Simulation summary

At the r²SCAN level, an Y substitutional on La in hexagonal Bi₅HfLa₃ in P6₃/mcm (1 in every 12 substituted) shows an average DOS within approximately ±0.4 eV of the Fermi level of 0.289 states/eV per atom.
At the r²SCAN level, a neutral Re-on-S antisite (site 2 of 4) in TaNb2ReS8 in Imm2 (24-atom cell) shows an average DOS within approximately ±0.4 eV of the Fermi level of 0.314 states/eV per atom.
At the rVV10 level, a Br substitutional on S in monoclinic HfSTe in P2₁/m (1 in every 8 substituted) shows an average DOS within approximately ±0.4 eV of the Fermi level of 0.288 states/eV per atom.
According to vdW-DF-cx, WV2O6 in P42/mnm has an average DOS within approximately ±0.4 eV of the Fermi level of 0.511 states/eV per atom, a spin polarization ratio near the Fermi energy of 77.05 % and a maximum local spin moment of 1.661 μ_B. Experiment gives it an ordered moment of 0.9 μB (for V, neutron powder diffraction).
At the LDA level, monoclinic NbSeS in Cm shows an average DOS within approximately ±0.4 eV of the Fermi level of 0.743 states/eV per atom.
At the r²SCAN level, UNi3Pt2 in Imm2 shows an average DOS within approximately ±0.4 eV of the Fermi level of 1.277 states/eV per atom, a Voigt–Reuss–Hill shear modulus of 81.88 GPa, a Young's modulus E in the Hill approximation of 218.2 GPa, a largest normal-mode wavenumber at the simulation cell's Brillouin-zone center of 357.8 1/cm, a ν (Hill average) of 0.333 and a polycrystalline longitudinal sound velocity of 4.648 km/s.
At the WC level, NbW2Mo5 in I4/mmm shows an average DOS within approximately ±0.4 eV of the Fermi level of 0.513 states/eV per atom.
At the HSE06 level, a Ca substitutional on Y (5-fold site) in orthorhombic Co₂Y₅Si in Fmmm (1 in every 20 substituted) (remark: doubtful: it relaxed to a cell whose proportions differ from the given one's by over 8%) shows an average DOS within approximately ±0.4 eV of the Fermi level of 0.643 states/eV per atom.
According to r²SCAN, rhombohedral Pd₃CoSe₆ in R3̄ has an average DOS within approximately ±0.4 eV of the Fermi level of 0.486 states/eV per atom.
At the HSE06 level, an Y substitutional on Sr in tetragonal ZnPt₂MgSr in I4̄m2 (1 in every 5 substituted) shows an average DOS within approximately ±0.4 eV of the Fermi level of 0.310 states/eV per atom.
According to LDA, a neutral Cu interstitial in LaCu2Zn2 in I4/mmm (25-atom cell) has an average DOS within approximately ±0.4 eV of the Fermi level of 0.597 states/eV per atom.
At the vdW-DF-cx level, a neutral Pd vacancy defect in tetragonal Zn₄PdPt₂ in I4/mmm (calculated in a cell of 28 atoms) shows an average DOS within approximately ±0.4 eV of the Fermi level of 0.266 states/eV per atom.
According to rev-vdW-DF2, tetragonal In₃AuPd₁₂ in P4/mmm has an average DOS within approximately ±0.4 eV of the Fermi level of 0.821 states/eV per atom.
At the r2SCAN+D3(BJ) level, orthorhombic Cu₅Sc₆Mg in Cmmm shows an average DOS within approximately ±0.4 eV of the Fermi level of 0.739 states/eV per atom.
At the r2SCAN+SOC level, an Au substitutional on Hf in tetragonal Ni₂HfSi₂ in I4/mmm (1 in every 5 substituted) shows an average DOS within approximately ±0.4 eV of the Fermi level of 0.501 states/eV per atom.
At the r²SCAN level, trigonal W₃TaS₂Se₆ in P3m1 shows an average DOS within approximately ±0.4 eV of the Fermi level of 0.191 states/eV per atom.